Simulation summary

AlN, sheet, +1.6% biaxial strain in its plane; PET-OMat-S (machine-learned potential) (remark: without LO-TO splitting); highest-frequency Γ mode without LO–TO splitting: 799 cm-1
CsCl-type CsI, biaxial ε<sub>∥</sub> = -3.6%, (110) plane; PBEsol (remark: without LO-TO splitting); highest-frequency Γ mode without LO–TO splitting: 80 cm-1; vs experiment: unstrained CsI (Pm-3m): highest zone-centre phonon = 63.7 cm⁻¹ (give or take 1.7)
I1 Na1 Pb2 Se6 (space group No. 225); PBE; volume: 29.8 A^3/atom
InScO3 (space group R3); PBEsol; volume: 12.9 A^3/atom
zinc-blende AlP (space group No. 216), +1.2% axial strain in the [110] direction; PBE (remark: doubtful: the result may have an error that comes from the set-up or the analysis); conduction-band effective mass: 0.34 m_e
Co2 Ni1 Si6 (space group No. 139), biaxial ε<sub>∥</sub> = -2%, (001) plane; PBEsol; average DOS within approximately ±0.2 eV of the Fermi level: 0.232 states/eV per atom; energy difference ΔE with respect to the unstrained lattice: 7.436 meV atom⁻¹; direction-averaged in-plane stress σ<sub>ip</sub> (positive for tension): -4.636 GPa
Ti2TaMoCo8 (space group P3m1); PBE; formation energy from the elements: -0.20 eV atom⁻¹
C4 Ge1 Pb5 (space group No. 160); PET-MAD-S 1.6 (machine-learned potential) (remark: without LO-TO splitting); highest-frequency Γ mode without LO–TO splitting: 488 cm-1
1T-HfSe<sub>2</sub>, +1% biaxial (0001) strain at constant perpendicular cell length; r2SCAN+rVV10; conduction-band effective mass: 0.53 m_e
CsCl-type MgRh (space group Pm-3m); revTPSS; calculated band gap E<sub>g</sub>: 0.00 eV
Al1 As1 B3 N3 (space group No. 156), under an applied pressure of 4 GPa; GFN1-xTB (tight binding); volume: 10.2 A^3/atom
alpha-CsCl (space group Pm-3m), at 1.5 GPa; PBEsol (remark: without LO-TO splitting); highest-frequency Γ mode without LO–TO splitting: 114 cm-1; vs experiment: CsCl (Pm-3m): highest zone-centre phonon = 101 cm⁻¹ (film, far-infrared transmission)
ordered ZnS<sub>0.625</sub>Se<sub>0.375</sub> (space group No. 156); PBE+D3(BJ); volume: 20.6 A^3/atom
Ca3 P2 (space group No. 164), +1% axial strain in the [11-20] direction; PBEsol; conduction-band effective mass: 0.53 m_e
WMo3Te8 (space group Pm), +1.5% biaxial strain in the (001) plane; PBE+D3(BJ); average DOS within approximately ±0.4 eV of the Fermi level: 0.363 states/eV per atom; energy difference ΔE with respect to the unstrained lattice: 5.187 meV atom⁻¹; direction-averaged in-plane stress σ<sub>ip</sub> (positive for tension): 2.313 GPa
In3AlN4 (space group Pm); PET-MAD-S 1.6 (machine-learned potential); volume: 14.1 A^3/atom
Al2 Ga1 O6 Sc1 (space group No. 146), +1.12% [1-100]/[0001] shear strain; PBEsol; energy difference ΔE with respect to the unstrained lattice: 0.367 meV atom⁻¹; shear stress component: 1.072 GPa
ordered Hf<sub>0.25</sub>Ti<sub>0.75</sub>O<sub>2</sub> (space group No. 71), +3.6% biaxial (001) strain at constant perpendicular cell length; GFN1-xTB (tight binding); reciprocal of the direction-averaged inverse hole effective mass: 0.833 m_e; energy difference ΔE with respect to the unstrained lattice: 27.13 meV atom⁻¹; direction-averaged in-plane stress σ<sub>ip</sub> (positive for tension): 11.19 GPa
ordered GeS<sub>0.5</sub>Te<sub>0.5</sub> (space group No. 8), biaxial ε<sub>∥</sub> = -1.5%, (100) plane; LDA; lattice constant a: 7.148 angstrom; unit-cell edge length b: 3.898 angstrom; c: 6.657 angstrom; mass per unit volume: 5.768 g/cm^3; ⟨d<sub>NN</sub>⟩: 2.565 angstrom; min. Ge–1NN distance: 2.479 angstrom
Mn1 S1 (space group No. 194); PBEsol; net magnetization: 0.00 μ_B/atom
ZrS2 (space group P-3m1); LDA (VWN); calculated direct gap E<sub>g</sub>,dir: 1.301 eV
Cd1 Hg1 S1 Te1 (space group No. 123), under an applied pressure of 4.5 GPa; SevenNet-0 (machine-learned potential); volume: 24.0 A^3/atom
β-Si<sub>3</sub>N<sub>4</sub>; PBEsol; lowest zone-center optical phonon frequency (negative if imaginary): 174.5 cm-1; orientationally averaged electronic relative permittivity ε<sub>r</sub>,∞: 4.307; vs experiment: electronic permittivity = 4
Cu2 Nb1 Ti1 (space group No. 25); RPBE; average DOS within approximately ±0.2 eV of the Fermi level: 0.757 states/eV per atom; ⟨v<sub>F</sub>⟩: 3.668 10⁵ m/s